{"formula": "GaP", "xc": "GFN1-xTB (tight binding)", "volume [Å³/atom]": 22.5, "measured": "volume = 20.24 Å³/atom (diffraction)"}
{"formula": "AuInSn₃", "sg": "Cc", "xc": "PET-OMat-S (machine-learned potential)", "bulk modulus [GPa]": 50}